First-principles data

Calculations on anti-CdI2-type ditantalum carbide (uniaxial ε_[0001] = +3%, ε⊥ = 0) with DFT (PBE) yield a density of states N(E) averaged over approximately EF ± 0.2 eV of 0.236 states/eV per atom, an energy difference ΔE with respect to the unstrained lattice of 18.19 meV/atom and a σ (uniaxial, tension positive) of 13.32 GPa. With DFT (PBEsol), we obtain for ordered InP0.5Sb0.5 (space group R3m) a density of states N(E) averaged over approximately EF ± 0.2 eV of 0.052 states/eV per atom, a G_Hill of 23.78 GPa, an E_VRH of 61.81 GPa, a C11 of 86.24 GPa, a C12 of 35.47 GPa and a C13 of 30.35 GPa. Calculations on sodium plumbite (space group I4/mmm) with TPSS yield a density of states N(E) averaged over approximately EF ± 0.2 eV of 0.325 states/eV per atom. With PW91, we obtain for titanium monoaluminide (space group P-3m1) a density of states N(E) averaged over approximately EF ± 0.2 eV of 0.773 states/eV per atom and an average electron speed at the Fermi level of 3.631 10⁵ m/s. With vdW-DF2, we obtain for auricupride (AuCu3) (8 GPa) a density of states N(E) averaged over approximately EF ± 0.2 eV of 0.286 states/eV per atom. Experiment gives Sn (I41/amd) at ambient pressure a shear modulus of 18 GPa (cast). Experiment gives Sn (gray tin, Fd-3m) at ambient pressure a C11 of 69 GPa (300 K), a C12 of 29.3 GPa (300 K) and a C44 of 36.2 GPa (300 K). Experiment gives Sn (β (tetragonal), I41/amd) at ambient pressure a Young's modulus of 44 GPa. With DFT (PBEsol), we obtain for α-elemental tin (space group Fd-3m) (4 GPa) a density of states N(E) averaged over approximately EF ± 0.2 eV of 0.039 states/eV per atom, a G_Hill of 22.13 GPa, an E_VRH of 59.18 GPa, a C11 of 80.89 GPa, a C12 of 50.36 GPa and a C44 of 28.39 GPa. Calculations on titanium dicarbide (space group P6/mmm) (same cell size and shape as TiB2) with r2SCAN meta-GGA yield a density of states N(E) averaged over approximately EF ± 0.2 eV of 0.385 states/eV per atom and an average electron speed at the Fermi level of 6.705 10⁵ m/s. With DFT (PBE), we obtain for rutile platinum(IV) oxide a density of states N(E) averaged over approximately EF ± 0.2 eV of 0.538 states/eV per atom. With DFT (PBEsol), we obtain for RuAl (space group Pm-3m) (on the lattice of RuSi) a density of states N(E) averaged over approximately EF ± 0.2 eV of 0.702 states/eV per atom, an average electron speed at the Fermi level of 6.161 10⁵ m/s, an unscreened plasma energy averaged over polarisation directions of 8.306 eV and a directionally averaged resistivity–mean free path product of 5.318 10⁻¹⁶ Ω m². As measured, Be2B (Fm-3m) has a shear modulus of 123 GPa (ceramic, ultrasonic velocity). With DFT (PBE), we obtain for antifluorite Be2B (space group Fm-3m) a density of states N(E) averaged over approximately EF ± 0.2 eV of 0.250 states/eV per atom, an average electron speed at the Fermi level of 9.581 10⁵ m/s, a G_Hill of 113.3 GPa, an E_VRH of 270.0 GPa, a C11 of 266.0 GPa and a C12 of 85.80 GPa. Calculations on AuAg2Sn (space group P3m1) with DFT-LDA yield a density of states N(E) averaged over approximately EF ± 0.2 eV of 0.271 states/eV per atom. Calculations on rhodium diselenide (space group P4_2/mnm) with vdW-DF-cx yield a density of states N(E) averaged over approximately EF ± 0.2 eV of 1.172 states/eV per atom. With DFT-LDA, we obtain for Cr3Si-type V3Au a density of states N(E) averaged over approximately EF ± 0.2 eV of 1.722 states/eV per atom. Calculations on nickel(I) iodide (space group Fm-3m) with DFT (PBEsol) yield a density of states N(E) averaged over approximately EF ± 0.2 eV of 0.723 states/eV per atom, an average electron speed at the Fermi level of 6.184 10⁵ m/s, an unscreened plasma energy averaged over polarisation directions of 6.199 eV and a directionally averaged resistivity–mean free path product of 8.032 10⁻¹⁶ Ω m². When Li (Im-3m) is measured, the plasma energy is 6.4 eV (by fitting optical data) and the plasma energy is 6.4 eV (Drude fit to optical data). Calculations on hexagonal close-packed metallic lithium with r2SCAN meta-GGA yield a density of states N(E) averaged over approximately EF ± 0.2 eV of 0.451 states/eV per atom, an average electron speed at the Fermi level of 8.424 10⁵ m/s, an unscreened plasma energy averaged over polarisation directions of 6.749 eV, a basal-plane Drude plasma energy ħω_p of 6.656 eV, a ħω_p,c of 6.931 eV and a directionally averaged resistivity–mean free path product of 9.902 10⁻¹⁶ Ω m². Calculations on BN (space group P-6m2) with revPBE+D3(BJ) yield a density of states N(E) averaged over approximately EF ± 0.2 eV of 0.209 states/eV per atom, an average electron speed at the Fermi level of 8.874 10⁵ m/s and an energy difference ΔE with respect to the zincblende phase of 2557 meV/atom. With PBE+D3(BJ), we obtain for LiAgGe (space group P6_3mc) (same cell size and shape as LiGaGe) a density of states N(E) averaged over approximately EF ± 0.2 eV of 0.372 states/eV per atom. Calculations on TiIr3 (space group I4/mmm) with DFT (PBEsol) yield a density of states N(E) averaged over approximately EF ± 0.2 eV of 0.727 states/eV per atom, an average electron speed at the Fermi level of 3.864 10⁵ m/s, a G_Hill of 188.5 GPa, an E_VRH of 472.9 GPa, a C11 of 495.4 GPa and a C12 of 236.5 GPa. With r2SCAN meta-GGA, we obtain for L12 ScAl3 (space group Pm-3m) a density of states N(E) averaged over approximately EF ± 0.2 eV of 0.301 states/eV per atom, an average electron speed at the Fermi level of 7.840 10⁵ m/s, an unscreened plasma energy averaged over polarisation directions of 5.924 eV and a directionally averaged resistivity–mean free path product of 13.22 10⁻¹⁶ Ω m². With DFT (PBEsol), we obtain for NaAu2 (space group P6/mmm) a density of states N(E) averaged over approximately EF ± 0.2 eV of 0.240 states/eV per atom, an average electron speed at the Fermi level of 12.70 10⁵ m/s, an unscreened plasma energy averaged over polarisation directions of 7.300 eV, a basal-plane Drude plasma energy ħω_p of 6.506 eV, a ħω_p,c of 8.674 eV and a directionally averaged resistivity–mean free path product of 11.63 10⁻¹⁶ Ω m². Experimentally, Ru (P63/mmc) has a shear modulus of 191.1 GPa (single crystal, Hill average of measured single-crystal constants), a Young's modulus of 432 GPa (hcp), a C11 of 563 GPa (hexagonal, single crystal, 298 K) and a C12 of 188 GPa. With DFT (PBEsol), we obtain for hcp ruthenium metal (space group P6_3/mmc) a density of states N(E) averaged over approximately EF ± 0.2 eV of 0.765 states/eV per atom, an average electron speed at the Fermi level of 7.001 10⁵ m/s, a G_Hill of 214.6 GPa, an E_VRH of 534.8 GPa, a C11 of 628.6 GPa and a C12 of 209.9 GPa. With LDA (VWN), we obtain for gold monobromide (space group Cmcm) a density of states N(E) averaged over approximately EF ± 0.2 eV of 0.214 states/eV per atom and an average electron speed at the Fermi level of 3.718 10⁵ m/s. Calculations on anti-rutile dititanium nitride ([110] axis strained uniaxially by +1.6%) with DFT (PBE) yield a density of states N(E) averaged over approximately EF ± 0.2 eV of 0.483 states/eV per atom. Calculations on ZrTiN (space group Pmn2_1) with r2SCAN meta-GGA yield a density of states N(E) averaged over approximately EF ± 0.2 eV of 0.454 states/eV per atom, a G_Hill of 101.7 GPa, an E_VRH of 259.6 GPa, an unscreened plasma energy averaged over polarisation directions of 3.672 eV, a directionally averaged resistivity–mean free path product of 14.75 10⁻¹⁶ Ω m² and a Poisson's ratio from the Hill-averaged bulk and shear moduli of 0.277.